Calculated properties

Calculations on CuSr$_{2}$O$_{2}$F$_{2}$ (I4/mmm) with r2SCAN yield a shear modulus μ of 52.3 GPa and a Young's modulus E of 134 GPa.
With r2SCAN, we obtain for CsCuBF$_{6}$ (Cmcm) an E$_{f}$ of -2.74 eV/atom.
Calculations on TiCaH$_{3}$ (Pm$\bar{3}$m) with PBE yield an E$_{f}$ of -0.37 eV/atom.
With PBE, we obtain for YOsIrB2 (F222, orthorhombic) a shear modulus μ of 52 GPa and a Young's modulus E of 144 GPa.
Calculations on Li$_{8}$V$_{9}$O$_{40}$As$_{7}$ (Pm) with r2SCAN+U (remark: the magnetic order is undecided) yield a max. atomic moment of 0.72 μ_B, a μ_0M_s of 0.03 T and a magnetic energy difference ΔE = E$_{other}$ − E$_{FM}$ (lowest-energy other order) of -2 meV per magnetic atom.
With r2SCAN+U+rVV10, we obtain for BaVO3 (Pm-3m) a mass density of 6.48 g/cm3, an E$_{hull}$ (compound itself excluded from the hull) of 57 meV/atom and an electronic density of states at the Fermi level N(E$_{F}$) of 0.29 per eV per atom.
Calculations on Cd$_{2}$BiNaSe$_{4}$ (P$\bar{3}$m1) with r2SCAN yield an atomic volume of 28.1 Å³ per atom.
Calculations on VNbFeO$_{6}$ (P4$_{2}$nm) with r2SCAN+U yield an atomic volume of 10.7 Å³ per atom.
With r2SCAN, we obtain for SnAuF$_{8}$ (P$\bar{1}$) (non-spin-polarized) an atomic volume of 14.2 Å³ per atom.
Calculations on GdRbSiS$_{4}$ (P2$_{1}$) with r2SCAN+rVV10 yield a theoretical smallest direct band-gap energy E$_{g}$,dir of 3.03 eV.
Calculations on BaTlBO$_{3}$ (P$\bar{3}$m1) with r2SCAN yield an E$_{f}$ of -2.42 eV/atom.
With r2SCAN+U, we obtain for Co$_{8}$K$_{14}$O$_{23}$ (Cm) a mass density of 2.98 g/cm3 and an E$_{hull}$ (compound itself excluded from the hull) of 39 meV/atom.
Calculations on RbTl$_{3}$CO$_{3}$Cl$_{2}$ (Pm) with r2SCAN+rVV10 yield a shear modulus μ of 9 GPa and a Young's modulus E of 25 GPa.
Calculations on MoCoTeO$_{6}$ (P2$_{1}$2$_{1}$2) with PBE yield a max. atomic moment of 2.45 μ_B, a μ_0M_s of 0.00 T and a magnetic energy difference ΔE = E$_{other}$ − E$_{FM}$ (lowest-energy other order) of -40 meV per magnetic atom. When it is measured, the ordered moment is 3.13 μB (for Co, 10 K, powder neutron diffraction).
Calculations on Ir$_{2}$YK$_{3}$O$_{9}$ (P$\bar{3}$m1) with r2SCAN yield a max. atomic moment of 0.87 μ_B and a μ_0M_s of 0.00 T.
With r2SCAN+rVV10, we obtain for TaNCl (P2$_{1}$/m) a mass density of 7.42 g/cm3, a cohesive energy of 6.25 eV/atom and an electronic density of states at the Fermi level N(E$_{F}$) of 0.101 per eV per atom.
With HSE06+D3, we obtain for Hf2Sn2Se5S (Pmn21) an atomic volume of 24.9 Å³ per atom.
With r2SCAN+rVV10, we obtain for Cs2TlInF6 (Fm-3m) a mass density of 5.63 g/cm3, an E$_{hull}$ (compound itself excluded from the hull) of -2 meV/atom and a cohesive energy of 3.99 eV/atom.
Calculations on Be$_{5}$K$_{2}$H$_{12}$ (P1) with r2SCAN yield an atomic volume of 10.3 Å³ per atom.
With r2SCAN+rVV10, we obtain for Cs$_{2}$P$_{2}$Se$_{6}$ (Immm) a mass density of 4.13 g/cm3, an E$_{hull}$ (compound itself excluded from the hull) of -5 meV/atom and a cohesive energy of 3.16 eV/atom.
Calculations on Fe5O8 (F-43m) with r2SCAN+U yield a mass density of 4.61 g/cm3, an E$_{hull}$ (compound itself excluded from the hull) of 181 meV/atom and an electronic density of states at the Fermi level N(E$_{F}$) of 0.45 per eV per atom.
Calculations on CrAlLi$_{2}$O$_{4}$ (R$\bar{3}$m) with HSE06 yield a theoretical VBM–CBM gap of 5.17 eV.
Calculations on Rh$_{2}$YSi (R$\bar{3}$m) with PBE yield an E$_{f}$ of -1.02 eV/atom.
With PBEsol+DMFT at 600 K with a fixed double counting, we obtain for Li2Co3O6 (C2/m) (double counting: fixed, kelvin: 600) a magnetic-ion share of the DMFT DOS at the gap edge where that share is smaller (0 if gapless or if a wide band sets the gap) of 0.0 %.